NaCu<sub>4</sub>S<sub>4</sub> (#164); DFT (PBEsol); density of electronic states g(E) within roughly 0.4 eV on either side of the Fermi level: 0.261 states/eV per atom
ordered Sn<sub>0.25</sub>Si<sub>0.75</sub> (#115), As-for-Si substitution (next to 2 Si and 2 Sn), 1 of 24 replaced; r2SCAN+SOC (remark: doubtful: it includes the strain energy of another functional's geometry); energy of substitution: 0.32 eV
SnSSe (#8); SevenNet-l3i5+D3(BJ) (machine-learned potential); mean atomic volume: 24.5 A^3/atom
ordered Mg<sub>0.5</sub>Cd<sub>0.5</sub>Ga<sub>2</sub>O<sub>4</sub> (#216), neutral Cd-on-Ga antisite, 28-atom simulation cell; r2SCAN meta-GGA; maximum local spin moment: 0.115 Bohr magnetons
AsSbSTe2, sheet, under +1.5% of biaxial strain in its plane; PBE+D3(BJ); computed widest gap in the density of states around E<sub>F</sub>: 0.795 eV; computed highest occupied to lowest unoccupied eigenvalue gap: 0.795 eV
LiFe<sub>2</sub>ZnAs<sub>2</sub> (#51); DFT (PBEsol); E<sub>form</sub>: -0.30 eV/atom
PbSiGe<sub>10</sub> (#1); RPBE; mixing energy relative to PbGe<sub>5</sub> and SiGe<sub>5</sub> in the P21 structure: 17.40 meV/atom
nickel, (001)-oriented surface, slab thickness = 8.7 Å; DFT (PBEsol) (remark: doubtful); net spin moment: 0.64 μB per atom
ε-Ag3Sn (Pmmn); PBE+D3(BJ); density of electronic states g(E) within roughly 0.2 eV on either side of the Fermi level: 0.290 states/eV per atom
InBAs<sub>2</sub> (#156), (11-20)-oriented surface, slab thickness = 7.5 Å; DFT (PBEsol); E<sub>vac</sub> − E<sub>CBM</sub>: 4.30 eV
ordered W<sub>0.5</sub>Mo<sub>0.5</sub>Si<sub>2</sub> (#12), (100)-oriented surface, slab thickness = 15.6 Å; DFT (PBEsol); mean NN distance: 2.563 Å; extent of the slab's atomic coordinates along the surface normal: 14.18 Å; minimum atomic pair distance r<sub>min</sub>: 2.516 Å
BeZnSe<sub>2</sub> (#122), (110)-oriented surface, slab thickness = 5.8 Å; DFT (PBE); IP: 5.96 eV
ordered AlP<sub>0.25</sub>As<sub>0.5</sub>Sb<sub>0.25</sub> (#111); GFN1-xTB (tight binding); bulk elastic modulus: 70 GPa
K<sub>2</sub>BiSbO<sub>6</sub> (#146); MACE-MPA-0 (machine-learned potential); mean atomic volume: 16.9 A^3/atom
ordered Al<sub>0.75</sub>In<sub>0.25</sub>N (#221); mBJ; computed widest gap in the density of states around E<sub>F</sub>: 2.999 eV; computed highest occupied to lowest unoccupied eigenvalue gap: 2.999 eV
MgZn (Pmmn), (100) surface, 9.3 Å film; DFT (PBE); mean NN distance: 2.768 Å; extent of the slab's atomic coordinates along the surface normal: 7.842 Å; minimum atomic pair distance r<sub>min</sub>: 2.688 Å
ordered Sb<sub>2</sub>S<sub>1.5</sub>Te<sub>1.5</sub> (#8), neutral S vacancy defect (site 2 of 3), 30-atom simulation cell; HSE06@PBE (remark: doubtful: the step to a band edge, which was taken from another method's bands, may not hold here); computed widest gap in the density of states around E<sub>F</sub>: 0.279 eV; computed highest occupied to lowest unoccupied eigenvalue gap: 0.279 eV
Ni<sub>3</sub>Sn<sub>2</sub>S<sub>2</sub> (#166); DFT (PBE); computed energy band gap: 0.00 eV; vs lab value: band gap 0 eV (metallic, no gap)
PbSnS<sub>2</sub> (#38), (010)-oriented surface, slab thickness = 10.2 Å; GLLB-SC (remark: doubtful); computed lowest direct band-gap energy E<sub>dir</sub>: 2.022 eV
HfSiO4 (I41/amd), (110) surface, 9.4 Å film; DFT (PBE); computed lowest direct band-gap energy E<sub>dir</sub>: 4.404 eV
GeSiN2O (Cm), (010) surface, 6.0 Å film; HSE06 hybrid DFT; computed energy band gap: 3.18 eV
CoNiSi (#216), (110)-oriented surface, slab thickness = 9.5 Å; DFT (PBE); surface formation energy: 1.65 J m-2
HfRuTiN3 (Imm2); MACE-MPA-0 (machine-learned potential) (remark: doubtful: it relaxed to a cell whose proportions differ from the given one's by over 8%); mean atomic volume: 10.2 A^3/atom
zinc tin trioxide (#12), (001)-oriented surface, slab thickness = 15.3 Å; DFT (PBE); E<sub>vac</sub> − E<sub>CBM</sub>: 6.09 eV